formula; space group; method; remark; bulk modulus [GPa]; experiment
CuInSbTe4; Imma; PBEsol; -; 53; -
WPtS3Se; P3m1; rVV10; -; 50; -
Fe5Ni6Ga; C2/m; MACE-MPA-0 (machine-learned potential); -; 176; -
SnGe5Se6; P2/m; PET-OMat-S (machine-learned potential); -; 54; -
Cu5AgP; P4/mmm; PET-OMat-S (machine-learned potential); -; 119; -
Mg2ZrMoN4; P2/m; SevenNet-0 (machine-learned potential); -; 191; -
TlSe-type thallium indium sulfide; -; PET-OMAD-S (machine-learned potential); -; 31; -
LaLuCu2O4; P-3m1; SevenNet-l3i5 (machine-learned potential); -; 106; -
Ba5Ga5Ge; P-6m2; PET-OMAD-S (machine-learned potential); -; 31; -
MnPb2; I4/mcm; PBEsol; not the ground state; 45; -
CuRuFeAl; F-43m; MACE-MPA-0 (machine-learned potential); -; 168; -
In5AlP3Sb3; P3m1; SevenNet-0 (machine-learned potential); -; 42; -
CoIrSi; P63/mmc; SevenNet-l3i5 (machine-learned potential); -; 280; -
Ta2Ga; I4/mmm; HSE06; -; 188; -
TaFe4Cd; F-43m; MACE-MPA-0 (machine-learned potential); -; 187; -
Li2CdIn; Fm-3m; PBEsol; -; 37; -
rock salt cerium monosulfide; -; PBEsol; -; 100; bulk modulus 82 GPa
ordered LuTe0.5S0.5; R-3m; r2SCAN; -; 85; -
Ti2Co3Zn; R-3m; r2SCAN; -; 201; -
Cr9Ir; C2/m; PET-OMat-S (machine-learned potential); -; 210; -
Mn5Fe2Co7; P4/mmm; PET-OMat-S (machine-learned potential); -; 163; -
Ta2RuCo3Ni2; Cmmm; MACE-MPA-0 (machine-learned potential); -; 244; -
Y3Cu2Au; P4/mmm; PET-OMat-S (machine-learned potential); -; 73; -
SrLuF5; C2/c; PET-MAD-S 1.6 (machine-learned potential); -; 86; -
TiPt3Ag2; Cmmm; EAM (force field); doubtful: it relaxed to a cell whose proportions differ from the given one's by over 8%; 188; -
CaGa; Pnma; r2SCAN; -; 41; -
Y2Pt6Al; C2/m; PET-OMat-S (machine-learned potential); -; 153; -
LaCu3Al2; P6/mmm; vdW-DF-cx; -; 96; -
MnPdNi6; P-6m2; PET-OMat-S (machine-learned potential); -; 183; -
Sc3InO; Pm-3m; MACE-MPA-0 (machine-learned potential); -; 93; -
CaCo2Ga2; I4/mmm; PBEsol; -; 92; -
Ag4Bi; C2/m; HSE06; -; 74; -